According to HSE06, matlockite (PbClF) (P4/nmm) has a calculated band gap Eg of 4.52 eV. Experiment gives it a band gap of 5.2 eV (single crystal, reflection spectroscopy).
At the HSE06 level, Li3RhO3 (Cm) shows a calculated band gap Eg of 3.28 eV.
At the PBE level, SrAl2O4 (P6322) shows a calculated band gap Eg of 3.53 eV. In experiments on SrAl2O4 (P21), the band gap is 6.5 eV.
At the HSE06 level, Rb2WAs2 (Ibam) shows a calculated band gap Eg of 0.61 eV.